DFT results

1. rhombohedral Al7 As4 Sb3 (R3m), lattice parameters set to Al7P4Sb3 values: r²SCAN theoretical minimum direct band gap 1.172 eV
2. tetragonal scandium sulfide Sc3S4 (I4/mmm): PET-MAD-S 1.6 (machine-learned potential) compression modulus 81 GPa
3. rhombohedral potassium cadmium tin bromide K2CdSnBr6 (R3): r²SCAN stiffness matrix element C13 19.05 GPa, stiffness matrix element C33 24.61 GPa, stiffness matrix element C44 8.31 GPa, Hill-averaged Poisson ratio 0.367, polycrystalline longitudinal elastic wave velocity vl 2.948 km/s, transverse elastic wave velocity in the polycrystal 1.352 km/s
4. tetragonal tantalum nickel silicide TaNi2Si2 (I4/mmm): RPA@r²SCAN ΔEf -0.42 eV per atom
5. cubic francium manganese iodide Fr2MnI6 (Fm-3m): r²SCAN atomic volume 43.8 Å3/atom
6. MgAlNS (P4/mmm): PET-OMat-S+D3(BJ) (machine-learned potential) ΔEf -0.78 eV per atom
7. TlCu3S2 (C2/m): PET-OMat-S (machine-learned potential) ΔEf -0.23 eV per atom [lab value: formation enthalpy = -159 kJ/mol (298 K, EMF)]
8. alpha-titanium: PBEsol density of states N(E) averaged over approximately EF ± 0.2 eV 1.129 states/eV per atom, avg. Fermi velocity vF 2.692 10⁵ m/s, isotropically averaged Drude plasma energy 3.954 eV, ωp (basal plane) 3.919 eV, c-axis Drude plasma frequency 4.023 eV, mean ρ0 × λ over crystal directions 11.27 10⁻¹⁶ Ω m² [lab value: plasma energy = 2.52 eV (Drude fit by eye to infrared optical constants)]
9. rhombohedral cesium erbium sulfide CsErS2 (R-3m): HSE06 atomic volume 28.7 Å3/atom
10. monoclinic gold silver antimonide AuAgSb4 (P2/m): PET-OMAD-S (machine-learned potential) atomic volume 24.3 Å3/atom
11. orthorhombic C4 Ge1 Sn5 (Imm2): r²SCAN atomic volume 18.1 Å3/atom
12. ZnAl2SeTe3 (P1), -0.75% uniaxial strain along [001]: r²SCAN atomic volume 29.2 Å3/atom
13. trigonal C5 Ge1 Si5 Sn1 (P3m1), P = 10 GPa: MS2 theoretical band gap 0.00 eV
14. rhombohedral scandium indium nitride ScInN2 (R-3m), +2.4% equibiaxial strain in (0001): LDA theoretical band gap 1.80 eV
15. ZnHgSn2As4 (I-4): LDA theoretical band gap 0.00 eV
16. tetragonal barium yttrium fluoride BaYF5 (P4/mmm): B1WC theoretical band gap 8.41 eV